Calculated properties

Compound, Symmetry, Case, Theory, Remark, Result, experiment
WTi3C4, R-3m, "neutral C interstitial, 32-atom cell, from the pure elements", r²SCAN+D3(BJ)-ATM, -, formation enthalpy 5.0 eV, -
ReMoW2S8, Pm, "2D sheet, 1 layer thick", PBE+D3(BJ), -, mean nearest-neighbour distance 2.404 Å; height difference Δz between the highest and lowest atoms 3.200 Å; lattice constant a 3.161 Å; cell length b 10.88 Å, -
AlAg, P-6m2, with +0.8% equibiaxial strain applied parallel to (0001), DFT-LDA, doubtful, DOS within ~0.4 eV of EF 0.248 states/eV per atom, -
wurtzite CdTe, P63mc, "(10-10) surface, 7.9 Å film", WC, -, ionization potential (IP) 5.3 eV, CdTe (F-43m): ionisation energy = 5.8 eV
BeCl2, P-3m1, "2D sheet, layer count 2", HSE, -, ionization potential (IP) 8.5 eV, -
NbTiC2, P2/m, -, PET-OMAD-S (machine-learned potential), -, θD from elastic constants 732.8 K, -
TaGe2, P6222, -, PW91, -, calculated band gap 0.0 eV, "band gap = 0 eV (C40, a metal, no gap)"
ZrHf2CN2, Imm2, -, GGA-PBEsol, -, V/N 12 Å3/atom, -
Ga3InAl4N8, P-4, -, GGA-PBE, -, mass density 4.846 g/cm³; mean nearest-neighbour distance 1.935 Å; lattice constant a 4.538 Å; lattice constant c 9.052 Å; average distance from In to its 4 nearest neighbors 2.137 Å; average distance from Al to its 4 nearest neighbors 1.907 Å, -
WS2, -, "neutral S vacancy in a sheet, 36-atom cell, W-rich", GGA-PBE, -, formation enthalpy 1.6 eV, -
ZnGeN2, R3m, "(11-20) face, film thickness 6.4 Å", BLYP, doubtful: it includes the strain energy of another functional's geometry, E_surf 1.0 J/m^2, -
tetragonal SiS2, I-42d, -, GGA-PBE, -, lattice constant a 5.638 Å; lattice constant c 8.716 Å; mass density 2.211 g/cm³; mean nearest-neighbour distance 2.154 Å; shortest interatomic distance 2.154 Å, "a = 5.42, c = 8.718 Å (X-ray diffraction); SiS2 (orthorhombic, Ibam): density = 2.02 g/cm³"
Hf2GeN2O3, Cmc21, -, r²SCAN+rVV10, doubtful, reciprocal of the direction-averaged inverse hole effective mass 2.155 m_e, -
beta1-PdZn, -, "platinum substituting for palladium (Pt_Pd), sublattice concentration 1/16", PET-OMAD-S (machine-learned potential), -, energy of substitution 0.0 eV, -
Li4NF, I4_1/a, "(001) face, film thickness 7.4 Å", LAK, -, calculated band gap 0.9 eV, -
GaScAlN3, I4mm, "cadmium substituting for gallium (Cd_Ga), sublattice concentration 1/5", GGA-PBE, -, calculated widest band gap in the vicinity of the Fermi level 0.907 eV; calculated E_LUMO − E_HOMO 0.000 eV, -
rutile VO2, -, "(100) face, film thickness 4.6 Å", GGA-PBE, -, E_surf 0.6 J/m^2, -
PdKCsBr4, Pmmm, -, GGA-PBE, doubtful, electron effective mass m* 1.03 m_e, -
GeSi5P2N6, Pm, -, PET-OMat-S (machine-learned potential), -, B0 146 GPa, -
In3ScC3, P-6m2, -, GGA-PBEsol, -, V/N 17 Å3/atom, -
ordered GaSe0.25S0.75, P3m1, "neutral vacant sulfur site (Va_S) (site 2 of 3), in-plane strain: -0.8% biaxial, plane: (0001), cell size: 32 atoms, μi = μi(pure element)", DFT-LDA, doubtful: it includes the strain energy of another functional's geometry, formation enthalpy 3.3 eV, -
Zn2CdMgTe4, Cm, "(010) face, film thickness 6.6 Å", PBE0@PBE, -, ionization potential (IP) 6.2 eV, -
NaCl-type HfC, -, "tungsten substituting for hafnium (W_Hf), sublattice concentration 1/16", WC, -, DOS within ~0.4 eV of EF 0.192 states/eV per atom, -
Cs5Sr2Bi2Sb, I4mm, -, PET-OMat-S+D3(BJ) (machine-learned potential), -, B0 15 GPa, -
W2TaSi6, Fmmm, -, DFT-LDA, -, calculated band gap 0.0 eV, -
antifluorite Na2Se, -, "(110) face, film thickness 4.8 Å", MS2, doubtful: it includes the strain energy of another functional's geometry, E_surf 0.3 J/m^2, -
SnSTe, -, 2D sheet, GGA-PBE, -, DOS within ~0.4 eV of EF 0.405 states/eV per atom, -
PtNi, R-3m, "(11-20) face, film thickness 6.7 Å", revPBE, -, E_vac − EF 4.3 eV, -
TaHf, R-3m, "(11-20) face, film thickness 6.1 Å", GGA-PBE, doubtful: it includes the strain energy of another functional's geometry, E_surf 2.0 J/m^2, -
Bi2O2S, I4/mmm, "(100) face, film thickness 3.8 Å", HSE03, -, ionization potential (IP) 5.4 eV, -
CaSrGe, Pnma, "(001) face, film thickness 18.4 Å", HSE06@PBE, -, calculated band gap 0.4 eV, -
ordered W0.5Mo0.5Si2, Cmme, "(110) face, film thickness 7.8 Å", WC, -, E_vac − EF 4.8 eV, -